| crystal | space group | system | theory | remark | result | expt. |
|---|---|---|---|---|---|---|
| BiS2 | C2/m | on the lattice of SbS2 | HSE06+D3 | - | mean NN distance 2.393 Å; mean Bi-site bond distance (CN = 5) 2.739 Å | - |
| 3R β-CCuNS | - | under uniaxial strain of +0.8% in the [11-20] direction | HSE06+BSE | - | binding energy Eb of the lowest-energy direct exciton 0.419 eV; first bright exciton energy EX 3.252 eV; n(589 nm) with excitonic effects 2.321 | - |
| Mg2SSe4Zn3 | R3m, rhombohedral | (10-10) in-plane biaxial strain of +3% | PET-MAD-S 1.6 (machine-learned potential) | - | cell volume per atom 24.3 Å³/atom | - |
| AgCo3Nb2 | R-3m, rhombohedral | - | MACE-MPA-0 (machine-learned potential) | without LO-TO splitting | highest-frequency Γ mode without LO–TO splitting 315 cm^-1 | - |
| stibnite (antimony(III) sulfide) | - | - | HSE06+D3 | - | cell volume per atom 24.6 Å³/atom | volume 24.33 Å³/atom (225 K, diffraction) |
| Fe5Ir | Cmmm, orthorhombic | - | MACE-MPA-0 (machine-learned potential) | - | Hill shear modulus 84.38 GPa; modulus of elasticity (Hill average) 220.8 GPa; Voigt-Reuss-Hill Poisson ratio ν_VRH 0.308; longitudinal sound speed in the polycrystalline material 5.411 km/s; vt (polycrystal) 2.849 km/s; θD from elastic constants 408.1 K | - |
| Pt2Se3Te3Ti | P3m1, trigonal | - | r2SCAN+D3(BJ) | - | density ρ 8.264 g/cm^3; mean NN distance 2.623 Å; unit-cell parameter a 3.802 Å; lattice parameter c 16.98 Å; mean Ti-site bond distance (CN = 6) 2.764 Å | - |
| Co2TaTi | P4/mmm, tetragonal | under uniaxial strain of -4.5% in the [001] direction | r²SCAN | - | density of states N(E) averaged over approximately EF ± 0.2 eV 1.113 states/eV per atom; Fermi-surface average of vF 3.459 10⁵ m/s; E_strain 15.56 meV/atom; stress along the uniaxial loading direction (positive for tension) -9.873 GPa | - |
| AlB2-type molybdenum diboride | - | - | MS-PBEl | - | density of states N(E) averaged over approximately EF ± 0.2 eV 0.490 states/eV per atom; Fermi-surface average of vF 6.507 10⁵ m/s | - |
| Mg2Pb3Se2Te3 | R3m, rhombohedral | - | PET-OMat-S (machine-learned potential) | - | lowest optical phonon frequency at Γ (imaginary shown as negative) 30.76 cm^-1 | - |
| C12H10Cl2CdN2O4 | P-1, triclinic | - | PBEsol | - | calculated minimum direct band gap 2.431 eV | - |
| C3H6N10O3 | P1 | at 6 GPa | HSE06+D3(BJ) | doubtful | effective mass of electrons 4.25 m0 | - |